compound, symmetry, system, functional, atomic volume [Å³/atom], experiment
Fe₄CoAs₄, I4/m, -, MACE-MPA-0 (machine-learned potential), 14.1, -
SnSi₃O₈, C2, -, HSE06, 16.6, -
Cd2Zn2SeTe3, Fmm2, Fmm2 order, r²SCAN, 30.2, -
NiPt, Pmma, at p = 9 GPa, CHGNet 0.3.0 (machine-learned potential), 12.9, -
POF, P2₁, -, r²SCAN+D3(BJ), 15.5, -
Fe₄CoPd₃B₄, Amm2, -, PBEsol, 9.9, -
CsCl-type SnTe, -, -, PET-OMAD-S (machine-learned potential), 27.5, SnTe (Fm-3m): volume = 31.45 Å³/atom (diffraction)
InGa₃As₂Sb₂, Pmm2, -, PET-OMat-S (machine-learned potential), 28.3, -
Ba₂ZnS₃, Pnma, +1.6% isotropic strain within the (001) plane, r²SCAN, 27.4, unstrained Ba2ZnS3 (Pnma): volume = 26.74 Å³/atom (diffraction)
Sn₃Pb₃Se₅Te, P3m1, -, MACE-MPA-0 (machine-learned potential), 29.8, -
Rb2CaSn2Se4, C2/m, -, HSE06, 32.6, -
C₆H₄N₂O₄, P2₁/c, at p = 1.5 GPa, r²SCAN+D4, 9.4, "C6H4N2O4 (P21/c) at ambient pressure: volume = 10.37 Å³/atom (90 K, diffraction)"
Au₂NiSn, R3m, -, BEEF-vdW, 19.6, -
KNbO3, Pm-3m, -, PET-OMat-S (machine-learned potential), 13.3, KNbO3 (P4mm): volume = 12.98 Å³/atom (diffraction)
YLuP, P4/nmm, -, PET-OMAD-S (machine-learned potential), 21.5, -
WRu₃, Imm2, -, PBEsol, 13.9, -
karrooite (MgTi₂O₅), -, -, rigid-ion Morse (force field), 11.7, volume = 11.37 Å³/atom (diffraction)
Ba₂Au₂Zn, C2/m, -1.6% isotropic strain within the (001) plane, PBEsol, 28.3, -
Ti₂MnRh₂CoAl₂, P4̄m2, -, PBEsol, 12.9, -
PdPb₃P₄, I4̄2m, -, SG4, 26.0, -
ZrGa2-type TiAl₂, -, at p = 1.5 GPa, EAM (force field), 16.7, TiAl2 (Cmmm) at ambient pressure: volume = 16.09 Å³/atom (diffraction)
MoRuCo, P6₃/mmc, "ε_[11̄00] = +2.25%, uniaxial", MACE-MPA-0 (machine-learned potential), 13.4, -
C₂H₅F₆N₂Bi, P2₁/c, -, r²SCAN+D4, 11.2, -
HfNbMo2N4, P-3m1, P-3m1 order with 33% unlike pairs, PET-OMat-S (machine-learned potential), 10.7, -